Calculated properties

We ran PBE on PtNiAl₂ (space group Pmn2₁) and found that its cell volume per atom is 14.0 Å^3/atom.
When NbV₃ (space group Fm-3m) is calculated with PET-OMAD-S (machine-learned potential), the cell volume per atom is 14.1 Å^3/atom.
When Li₇Sn₂ (space group Cmmm) is calculated with PBEsol, the cell volume per atom is 17.2 Å^3/atom. When it is measured, the volume is 17.84 Å³/atom (diffraction).
We ran Stillinger-Weber (force field) on Hg₃ZnSe₂Te₂ (space group Cm) and found that its cell volume per atom is 29.3 Å^3/atom.